According to PET-OMAD-S (machine-learned potential), Ir3Hf2Mg (P4/mmm) (remark: doubtful: it relaxed to a cell whose proportions differ from the given one's by over 8%) has a volume of 16.4 Å³/atom. According to r²SCAN, ordered Cd0.75Hg0.25S (Pmn2_1) has a volume of 25.6 Å³/atom. According to GGA-PBEsol, orthorhombic YLaO3 (Pnma) has a volume of 14.9 Å³/atom. At the PET-MAD-S 1.6 (machine-learned potential) level, Sn2Hg2Sr3 (Immm) (remark: doubtful: it relaxed to a cell whose proportions differ from the given one's by over 8%) shows a volume of 32.7 Å³/atom. According to r²SCAN, CoBiO3 (Pnma) has a volume of 10.9 Å³/atom. According to PET-OMat-S (machine-learned potential), Co2Pt2Ni3 (R-3m) has a volume of 12.5 Å³/atom. At the GGA-PBEsol level, Al4Ru5W (P4/mmm) shows a volume of 13.5 Å³/atom. According to GGA-PBEsol, Ga2MgSr2As4 (C2/m) has a volume of 23.4 Å³/atom. According to EAM (force field), Al3Ni5 (Cmmm) has a volume of 11.2 Å³/atom. According to r²SCAN+D3(BJ), ZrHf2SSe5 (Cm) has a volume of 24.8 Å³/atom. According to LDA, Ga9Ca2Sr (R-3m) has a volume of 19.4 Å³/atom. According to GGA-PBEsol, Zn3CoTi4 (P4/mmm) has a volume of 14.3 Å³/atom. According to HSE, MoRb2Cl4Br2 (I4/mmm) has a volume of 31.7 Å³/atom. At the HSE level, CdCa3O2S2 (Pmm2) shows a volume of 18.7 Å³/atom. According to GGA-PBEsol, trirutile-type Li2GeF6 has a volume of 10.3 Å³/atom. Experimentally, Li2GeF6 (P321) has a volume of 10.48 Å³/atom (diffraction). According to r²SCAN, Mo2W3Nb (P4/mmm) has a volume of 16.1 Å³/atom.